At the r2SCAN meta-GGA level, SrSi2 (strontium disilicide) (No. 213) shows an average volume per atom of 23.3 Å³/atom. Experiment gives it a volume of 23.26 Å³/atom (diffraction).